Computed values

According to PBE0@PBE, MoSeTe [P3m1] has a theoretical energy gap of 1.25 eV.

According to HSE06@PBE, rocksalt barium selenide (+1.5% (001) biaxial strain) has a theoretical energy gap of 2.73 eV. Experiment gives unstrained BaSe (Fm-3m) a band gap of 3.7 eV.

At the PBE level, ordered Mg0.75Zn0.25O [P-43m] (-0.5% (001) biaxial strain) shows a theoretical energy gap of 2.65 eV.

According to PBE, TlNaCl2 [P4/mmm] has a theoretical energy gap of 2.86 eV.

According to PBE+U, Si2N2O [Cmc21] has a theoretical energy gap of 5.17 eV.

According to r2SCAN, H2HgSnO4 [Pmc21] (remark: doubtful) has a theoretical energy gap of 0.66 eV.

According to PBEsol, dicesium trisulfide [Cmc21] has a theoretical energy gap of 1.29 eV.

At the LDA (VWN) level, Ag2CuSn [P21/m] (+0.5% uniaxial strain along [001]) shows a theoretical energy gap of 0.00 eV.

At the LDA level, SnPbCl4 [P2/m] shows a theoretical energy gap of 2.04 eV.

According to rSCAN, TlSnF3 [Pm-3m] (at 4.5 GPa) has a theoretical energy gap of 0.00 eV.

According to HSE06@PBE, rosiaite-type lead metaantimonate (pressure: 6 GPa) has a theoretical energy gap of 2.96 eV. In the lab, PbSb2O6 (P-31m) shows an optical gap of 3.54 eV (taking the edge as indirect, at an unstated temperature, by diffuse reflectance, on a powder).

According to r2SCAN, NbBGe2 [P3m1] has a theoretical energy gap of 0.00 eV.

According to LDA, Na3AsSe3 [P213] ((001)-plane biaxial strain: +2.4%, cell clamped out of plane) (remark: doubtful: the k-points may have missed a band edge, or a crossing of bands) has a theoretical energy gap of 1.96 eV.

According to HSE06@PBE, ordered LiCl0.75Br0.25 [C2/m] (-1.5% (001) biaxial strain) has a theoretical energy gap of 6.84 eV.

According to GFN1-xTB (tight binding), ordered Ge0.25Si0.75 [Cmcm] (+1.5% [001] uniaxial strain) has a theoretical energy gap of 0.29 eV.

At the GW (G0W0 from LDA) level, Zn3SeTe2 [P3m1] shows a theoretical energy gap of 1.21 eV.

At the GW (G0W0 from PBE) level, ordered Cd0.5Zn0.5Te [P-4m2] shows a theoretical energy gap of 1.66 eV.

According to HSE06, zincblende Si0.5Sn0.5 has a theoretical energy gap of 1.12 eV.

At the PBEsol level, MgPb [R-3m] (with the lattice vectors of InPb) shows a theoretical energy gap of 0.00 eV.

According to PBEsol+D3(BJ), Li4OS [P-43m] has a theoretical energy gap of 2.71 eV.

According to HSE06@PBE, ordered Ga0.5Al0.5As [P3m1] has a theoretical energy gap of 1.57 eV.

According to rev-vdW-DF2, SnGe3SSe3 [Pm] (+3.6% [010] uniaxial strain) has a theoretical energy gap of 0.74 eV.

According to HSE06, TiSiC2 [P63mc] has a theoretical energy gap of 2.01 eV.

At the BLYP level, ZrSi2N4 [R3m] (+2.4% (0001) biaxial strain) shows a theoretical energy gap of 2.30 eV.